Computed values

We ran r2SCAN+D3 on Bi12GeO20 [I23] and found that its computed band gap is 2.92 eV. When it is measured, the band gap is 3.2 eV (single crystal).
When KPb2Cl5 [P21/c] is calculated with r2SCAN0 (remark: it relaxed far from the starting structure), the computed band gap is 5.62 eV. As measured, KPb2Cl5 (P21/c) has a band gap of 4.79 eV (monoclinic).
When Na$_2$Ti$_3$O$_7$ [P2$_1$/m] is calculated with r2SCAN0, the computed band gap is 6.01 eV. In experiments on it, the optical gap is 3.7 eV (pristine, undoped, UV-vis diffuse reflectance).
We ran r2SCANh on SmScO3 [Pnma] (on the r2SCAN structure) (remark: 4f levels left out) and found that its computed band gap is 5.93 eV. In the lab, SmScO3 (Pnma) shows a band gap of 5.55 eV (film, ellipsometry).
We ran revTPSS on brownmillerite Ca$_2$Fe$_2$O$_5$ and found that its computed band gap is 0.51 eV.
When 1:2 ordered perovskite Ba$_3$MgTa$_2$O$_9$ is calculated with r2SCAN, corrected for spin-orbit coupling, the computed band gap is 3.80 eV.
When zinc-blende AlAs [F-43m] (on the r2SCAN structure) is calculated with DD-r2SCANH with spin-orbit coupling, the computed band gap is 2.26 eV. Experiment gives it a band gap of 2.23 eV.
When perovskite NaOsO$_3$ is calculated with HSE06+D3, the computed band gap is 1.71 eV. Experimentally, it has a band gap of 0.1 eV (extrapolated to 0 K, by optical conductivity).
When Bi$_2$O$_2$Se [I4/mmm] (on the r2SCAN structure) is calculated with HSE, the computed band gap is 1.10 eV.
When rutile OsO$_2$ is calculated with BEEF-vdW, the computed band gap is 0.00 eV.
When rock-salt LuN (on the r2SCAN structure) is calculated with PBEsol with ACBN0's U's, the computed band gap is 1.33 eV. As measured, it has a band gap of 1.55 eV (rock-salt).
We ran HSE on Cu$_3$CdTi$_4$O$_{12}$ [Im-3] and found that its computed band gap is 3.26 eV.
When NaAsSe$_2$ [Pbca] is calculated with r²SCAN, the computed band gap is 1.33 eV. When NaAsSe2 (gamma, monoclinic Pc) is measured, the band gap is 1.87 eV (powder, 300 K, diffuse reflectance).
When B20 MnSi [P213] is calculated with vdW-DF2, the computed band gap is 0.00 eV. In the lab, it shows a band gap of 0 eV (a metal, no gap).
We ran CAM-B3LYP on CdMoTeO$_6$ [P-42$_1$m] (on the r2SCAN+rVV10 structure) and found that its computed band gap is 7.32 eV. In the lab, CdMoTeO6 (P-421m) shows a band gap of 3.59 eV (tetragonal).
When Tl$_4$PbTe$_3$ [I4/mcm] is calculated with HSE06+D3, the computed band gap is 0.16 eV. As measured, it has a band gap of 0.19 eV (tetragonal, single crystal, ellipsometry / UV-vis diffuse reflectance).
We ran evGW0 on Sr$_2$ZnSn$_2$OS$_6$ [P-42$_1$m] (on the r2SCAN structure) and found that its computed band gap is 4.01 eV. Experimentally, Sr2ZnSn2OS6 (P-421m) has a band gap of 3.52 eV (tetragonal).
When Cs$_2$AgF$_4$ [Cmce] is calculated with HSEsol, the computed band gap is 2.50 eV. When Cs2AgF4 (phase not stated) is measured, the optical gap is 2.2 eV (charge-transfer absorption, optical absorption).
We ran HSE on M'-YTaO4 [P2/c] and found that its computed band gap is 5.75 eV. In the lab, it shows a band gap of 5.1 eV (powder, absorption edge and luminescence excitation).
When zinc-blende InP [F-43m] is calculated with r2SCAN+D3, the computed band gap is 1.11 eV. Measurements on it find a band gap of 1.35 eV (cubic (-43m)).
We ran OFR2 on Sr$_2$Si$_5$N$_8$ [Pmn2$_1$] and found that its computed band gap is 3.26 eV. In the lab, it shows an optical gap of 4.4 eV (approximate, reflection spectrum).
We ran G0W0 from PBE on layered CoLiO2 [R-3m] (geometry: r2SCAN+U) and found that its computed band gap is 2.11 eV.
We ran r²SCAN on spherocobaltite (CoCO$_3$) and found that its computed band gap is 1.55 eV.
We ran HSE06 with spin-orbit coupling on ThSi2-type BaGe$_2$ (on the HSE06 structure) and found that its computed band gap is 0.00 eV. Experiment gives BaGe2 (orthorhombic, Pnma) a band gap of 1.0 eV.
We ran HSEsol on Tl2CdSnSe4 [I-42m] and found that its computed band gap is 0.96 eV. In experiments on Tl2CdSnSe4 (I-42m), the band gap is 1.39 eV (optical).
When AgCd$_2$GaS$_4$ [Pmn2$_1$] (on the r2SCAN structure) is calculated with G0W0 from r2SCAN, plus r2SCAN's shift by spin-orbit coupling, the computed band gap is 2.40 eV. Experiment gives it a band gap of 2.28 eV (single crystal, 297 K, optical absorption edge).
We ran r2SCANh on anatase TiO$_2$ and found that its computed band gap is 3.40 eV. When it is measured, the band gap is 3.23 eV (anatase).
When K2Ca(CO3)2 [R-3m] is calculated with PBE0, the computed band gap is 6.95 eV.
We ran r²SCAN on chalcopyrite CuGaSe$_2$ [I-42d] and found that its computed band gap is 0.56 eV. Measurements on CuGaSe2 (I-42d) find a band gap of 1.7 eV (experimental value quoted from Samanta).
When inverse spinel CoGa$_2$O$_4$ [Imma] is calculated with r²SCAN, the computed band gap is 0.80 eV. Experimentally, CoGa2O4 (spinel, Fd-3m) has a band gap of 3.55 eV.
We ran DD-RSH-CAM with spin-orbit coupling on Li$_2$ZnSnSe$_4$ [Pc] (on the r2SCAN structure) and found that its computed band gap is 3.14 eV. Measurements on Li2ZnSnSe4 (Pc) find a band gap of 1.87 eV (monoclinic).
We ran r2SCAN+rVV10, corrected for spin-orbit coupling on Ba$_2$YGaTe$_5$ [Cmc2$_1$] and found that its computed band gap is 0.47 eV. As measured, it has a band gap of 1.08 eV (powder, diffuse reflectance).